Simulation summary

Task: estimate the linear response in PBEsol result for CoP (space group Pnma).
Answer: λe-ph 0.29

Task: estimate the linear response in PBEsol result for Ru7B3 (space group #186).
Answer: λe-ph 1.03
Measurements on it find an electron–phonon coupling constant of 0.48 (hexagonal Ru7B3, ceramic, by McMillan's formula, specific heat and Tc).